DFT results

Task: estimate the hybrid DFT (HSE06) result for In4Se3 in Pnnm.
Answer: complexity factor of the electrons in HSE06 1.5, electron mass in HSE06, in the lightest direction 0.15 mₑ, electron mass in HSE06, in the heaviest direction 0.17 mₑ, least vertical distance from the electrons' band to the next, near its edge, in HSE06 0.16 eV, assured complexity factor of the electrons in HSE06 1.5 and assured density-of-states mass of the electrons in HSE06 0.21 mₑ

Q: What does PBE0 give for orthorhombic TmSmO$_3$ in Pnma?
A: The density is 8.71 g/cm³ and the energy above competing phases is 51 meV/atom.

Q: What does DFT (r2SCAN) give for orthorhombic ScAsTe in Pnma?
A: The electronic permittivity by r2SCAN is 25.59.

Task: estimate the DFT (r2SCAN) result for the (110) surface of MnGa4 in Im-3m.
Answer: surface energy 1.3 J/m²

Task: estimate the r2SCAN, of the electrons alone, at long wavelengths result for triclinic aluminum vanadate in P-1.
Answer: birefringence 0.026 and refractive index 1.901

Measurements on CdSe (wurtzite, P63mc) find a bulk modulus of 53 GPa.
Q: What does r2SCAN+rVV10 give for zinc-blende CdSe in F-43m?
A: The bulk modulus is 54 GPa.

Task: estimate the DFT (r2SCAN) result for orthorhombic indium molybdate in Pbcn.
Answer: net magnetic moment 0.0 μB per atom

Task: estimate the DFT (r2SCAN) result for hexagonal SrAl$_9$ZrO$_{18}$B in P6$_3$/m.
Answer: formation energy -3.3 eV per atom